Simulation summary

CuCo2 (space group P-3m1, No. 164), +1% (0001) biaxial strain by DFT (PBEsol) (remark: doubtful) => strain energy E_s 2.728 meV per atom
thiospinel Co2NiS4, ε_biax = +1.5% in the (001) plane, all other strains zero by DFT (PBEsol) => electronic DOS in a window of about ±0.4 eV centered on the Fermi energy 0.556 states/eV per atom, strain energy E_s 6.143 meV per atom, average in-plane stress (tensile positive) 4.732 GPa
NiPt7 (space group P2/m, No. 10) by DFT (PBEsol) => total magnetic moment per atom 0.2 Bohr magnetons per atom
beta-Si3N4, -0.75% (0001) biaxial strain by DFT (PBE) => ε_zz (z normal to the (0001) plane) 0.317 %
In6Zn3Nb4Si3 (space group Pmm2, No. 25) by PET-OMat-S (machine-learned potential) (remark: without LO-TO splitting) => highest optical phonon frequency at Γ 290 1/cm
Zn4Hg4S3Te5 (space group P3m1, No. 156), +3.6% axial strain in the [1-100] direction by PET-MAD-S 1.6+D3(BJ) (machine-learned potential) => volume 28 Å³ per atom
zinc-blende AlP (space group F-43m, No. 216) by HSE06@PBE => computed energy band gap 2.4 eV; vs experimental value: band gap 2.4 eV (zincblende, indirect)
V2BiCsO7 (space group Pmc21, No. 26) by r2SCAN meta-GGA => total magnetic moment per atom 0.0 Bohr magnetons per atom
GaScLa2O6 (space group Fm-3m, No. 225) by MACE-MPA-0 (machine-learned potential) => volume 13 Å³ per atom
GaIn5Te2Se4, 2D sheet, ε_biax = +3% in plane by revPBE => m_e* 0.18 m0
FeCu2Ca3O6 (space group P4/mmm, No. 123), +0.5% (001) biaxial strain by DFT (PBEsol) => lattice constant a 3.841 angstrom, c-axis lattice parameter 9.497 angstrom, crystal density 4.731 g/cm³, average nearest-neighbor distance ⟨d_NN⟩ 2.053 angstrom, minimum first-shell coordination distance d_min of Cu 1.921 angstrom, maximum distance from Cu to its first-shell neighbors 1.921 angstrom
CuAgCo2 (space group P2/m, No. 10), +2.25% (001) biaxial strain by DFT (PBEsol) => maximum distance from Cu to its first-shell neighbors 2.649 angstrom, ε_zz (z normal to the (001) plane) -1.486 %
In7P5As2 (space group R3m, No. 160), +1% (0001) biaxial strain by DFT (PBE) => ε_zz (z normal to the (0001) plane) -0.544 %
WMgSr2O6 (space group I4/m, No. 87), -2% (001) biaxial strain by DFT (PBE) (remark: doubtful) => reciprocal of the direction-averaged inverse hole effective mass 2.237 m0
calcite-type NiCO3 by DFT (PBE) => volume 9 Å³ per atom; vs experimental value: volume 9.05 Å³/atom (diffraction)
GeBi2Te4, sheet, +2% biaxial strain in its plane by PET-OMat-S (machine-learned potential) (remark: without LO-TO splitting) => highest optical phonon frequency at Γ 140 1/cm